First-principles data

DFT-r2SCAN predicts that orthorhombic Na2Y2Cu(BO3)3 in Ima2 has a computed least direct gap of 2.49 eV.
DFT-r2SCAN gives rhombohedral Y3BiO6 in R-3 an energy of formation of -3.15 eV per atom.
HSE06 without dispersion (on r2SCAN+rVV10's structures) predicts that monoclinic CdSnO2(OH)2 in C2/m (scheme: MBD-FI, parts: layers) has an exfoliation energy in HSE06 without a dispersion term of 42.9 meV/Å².
DFT-HSE06 gives triclinic HgV2O6 in P-1 a computed least direct gap of 3.83 eV.
DFT-HSE06 predicts that orthorhombic Zn2BeS3 in Cmc21 has a volume of 17.9 Å³ per atom.
DFT-r2SCAN predicts that a (11-1)-oriented surface of monoclinic Pd7B4 in C2/c has a work function of 4.45 eV.
DFT-r2SCAN gives a (100)-oriented surface of cubic Ti3NbC4 in Pm-3m (slab: large) an adsorption energy of H by r2SCAN of -0.38 eV.
r2SCAN+rVV10 gives orthorhombic C4H4O4N4 in Pna21 a volume of 9.9 Å³ per atom. As measured, it has a volume of 10.91 Å³/atom (293 K, diffraction).